Calculated properties

Formula; Space group; Method; Remark; Result; experiment
Y₂NBr₂; P3̄m1; r²SCAN+rVV10; -; average volume per atom 22.3 A^3/atom; -
Na3GaH6; Cc; r²SCAN; -; compression modulus 16 GPa; -
AgCuSe; C2/m; r²SCAN; -; "crystal density 6.94 g/cm^3; E_compound − E_competing phases 8 meV/atom; E_coh per atom 3.24 eV per atom; electronic density of states at the Fermi level N(E_F) 0.05 per eV per atom"; AgCuSe (eucairite): density 7.7 g/cm³
SrAuGe3; I4mm; GGA-PBE; -; E_form -0.41 eV per atom; -
Y2SbAs; I41/amd; r²SCAN+rVV10; -; net magnetic moment μ 0.00 μB per atom; -
Na₂Ca₂ThO₅; C2/m; r²SCAN; -; average volume per atom 14.4 A^3/atom; -
YNBr; C2/m; r²SCAN+rVV10; -; average volume per atom 21.2 A^3/atom; -
Pb(OH)Cl; Pnma; r²SCANh; -; calculated E_gap 4.50 eV; -
KSbS₂; Pna2₁; HSE06+D3; -; calculated E_gap 2.87 eV; KSbS2 (C2/c): band gap 1.67 eV (polycrystal, 300 K, database entry flagged as not calculated)
Cs₂HfHgPo₄; I4̄2m; r²SCAN+rVV10; -; compression modulus 19 GPa; -
SrMnO3; Pm-3m; r²SCAN+U fit to orders; -; "magnon band width W_mag (fit to spin configurations) 40 meV; paramagnetic Curie temperature θ_p by total-energy mapping of magnetic orders -336 K; spin-wave velocity v_sw from exchange constants fitted to different magnetic orders 13.1 km s⁻¹; mean-field Néel temperature T_N from energy mapping 239 K"; -
Li₃PdNb₂O₄; R3̄m; r²SCAN; -; E_form -2.14 eV per atom; -
NiV2O6; P21/c; r²SCAN; -; "largest local moment 1.55 μB; volume magnetization μ_0M 0.00 T; energetic preference for ferromagnetism over the lowest-lying alternative ordering -2 meV per magnetic atom"; -
K₃CuC₄; R3̄m; HSE06; -; calculated E_gap 3.98 eV; -
Cu₂ZnB₂S₅; C2; HSEsol; -; "calculated minimum direct band gap 3.24 eV; crystal density 4.20 g/cm^3; E_compound − E_competing phases 41 meV/atom"; -
TaBS₄; I4₁/amd; rev-vdW-DF2; -; E_form -0.65 eV per atom; -
Dy2PtAu3In2; R3m; GGA-PBE; 4f moments left out; net magnetic moment μ 0.00 μB per atom; -
Ir₂CoGe; I4/mmm; r²SCAN; -; average volume per atom 13.4 A^3/atom; -
MnSbO₄; I4₁md; r²SCAN; -; E_form -1.78 eV per atom; -
Rb₂Fe(SO₄)F₂; P1̄; r²SCAN+U; -; "largest local moment 3.40 μB; volume magnetization μ_0M 0.00 T; energetic preference for ferromagnetism over the lowest-lying alternative ordering -1 meV per magnetic atom"; -
CsMnO₂; I4̄; r²SCAN+U; -; net magnetic moment μ 1.00 μB per atom; -
rock-salt CoO; Fm-3m; r²SCAN; -; average volume per atom 9.5 A^3/atom; volume 9.71 Å³/atom (diffraction)
LiYbH3; Pm-3m; GGA-PBE; -; average volume per atom 9.2 A^3/atom; -
AgBiI4; Imma; r²SCAN+rVV10; -; average volume per atom 38.0 A^3/atom; -